Computed values

crystal	symmetry	system	method	result	observed
hexagonal TaWRuC	P-6m2, hexagonal	-	PET-MAD-S 1.6 (machine-learned potential)	single-crystal elastic constant C44 85.08 GPa; ν (Hill average) 0.313; aggregate compressional wave velocity VP 5.413 km/s; shear sound speed (polycrystalline) 2.827 km/s; Debye temperature from elastic constants 398.1 K	-
sinoite (disilicon dinitride oxide)	-	-	WC	me* 0.46 m_e	-
rock-salt NbC	Fm-3m	-	rev-vdW-DF2	DOS within ~0.4 eV of EF 0.369 states/eV per atom	-
ScAg2	I4/mmm	-	r²SCAN	room-temperature resistivity 9.1 μΩ cm	-
rock salt scandium monosulfide	-	-	r²SCAN	V/N 17.7 Å³ per atom	volume 17.23 Å³/atom (diffraction)
1T-lithium titanium disulfide	P-3m1, trigonal	under biaxial strain of +1.6% in the (11-20) plane, other dimensions fixed	PBE	DOS within ~0.2 eV of EF 0.558 states/eV per atom; mean magnitude of the group velocity on the Fermi surface 3.412 10⁵ m/s; intraband plasma frequency ωp (isotropic average) 3.568 eV; direction-averaged resistivity scaling figure of merit (ρ0λ) 15.27 10⁻¹⁶ Ω m²; strain-induced change in total energy 4.235 meV atom⁻¹; avg. in-plane stress (+ = tension) 2.342 GPa	-
O3-NaScO2	R-3m	+2% biaxial strain in the (0001) plane	PBEsol	cell length a 3.209 Å; c-axis length 16.09 Å; ρ 3.469 g cm⁻³; mean nearest-neighbor separation 2.220 Å; smallest first-neighbour distance of oxygen 2.144 Å; largest O–ligand distance in the first coordination shell 2.144 Å	unstrained NaScO2 (R-3m): a = 3.166, c = 16.27 Å (diffraction)
tetragonal Hf2Ge	I4/mcm, tetragonal	under biaxial strain of +2.4% in the (001) plane, other dimensions fixed	PBEsol	mean nearest-neighbor separation 2.779 Å; smallest first-neighbour distance of germanium 2.622 Å; largest Ge–ligand distance in the first coordination shell 2.858 Å	-
B2 MgAu	-	-	PBEsol	single-crystal elastic constant C44 58.22 GPa; intraband plasma frequency ωp (isotropic average) 8.830 eV; direction-averaged resistivity scaling figure of merit (ρ0λ) 8.719 10⁻¹⁶ Ω m²; ν (Hill average) 0.345; aggregate compressional wave velocity VP 3.569 km/s; shear sound speed (polycrystalline) 1.735 km/s	-
tetragonal CuWAl6	P4/mmm, tetragonal	using the TiWAl6 cell parameters	PBEsol	DOS within ~0.2 eV of EF 0.558 states/eV per atom	-
zinc blende silicon carbide	-	-	PET-OMAD-S (machine-learned potential)	V/N 10.3 Å³ per atom	volume 10.35 Å³/atom (diffraction)
tetragonal CsN2	I4/mmm, tetragonal	using the CsO2 cell parameters	r²SCAN	DOS within ~0.2 eV of EF 0.583 states/eV per atom; mean magnitude of the group velocity on the Fermi surface 4.094 10⁵ m/s; intraband plasma frequency ωp (isotropic average) 3.700 eV; in-plane Drude plasma frequency 3.296 eV; c-axis Drude plasma frequency 4.398 eV; direction-averaged resistivity scaling figure of merit (ρ0λ) 17.29 10⁻¹⁶ Ω m²	-